| compound | symmetry | system | measured | method | remark | result |
|---|---|---|---|---|---|---|
| ilmenite-type MgTiO3 | - | - | bulk modulus 161 GPa (single crystal, high-pressure single-crystal X-ray diffraction) | PET-OMat-S (machine-learned potential) | - | compression modulus 159 GPa |
| Bi2TiFeO6 | #38 | - | - | revTPSS | - | net spin moment 0.40 Bohr magnetons per atom |
| hcp Rh | #194 | +1% uniaxial strain along [0001] | - | DFT-r2SCAN | doubtful | ⟨v_F⟩ 3.954 10⁵ m/s |
| cubic perovskite KNiF3 | Pm-3m | - | ordered moment 2.2 μB (perovskite, for Ni) | DFT-r2SCAN | not the ground state | maximum site-projected spin moment 1.800 Bohr magnetons |